First-principles data

crystal	space group	system	method	V/N [Å3/atom]	experiment
Ag2GeS3	#9	-	SevenNet-l3i5 (machine-learned potential)	23.0	Ag2GeS3 (Cmc21): volume = 22.06 Å³/atom (diffraction)
ordered Sr0.5Ca0.5O	#164	P-3m1-ordered, unlike-pair fraction 25%	HSE	15.3	-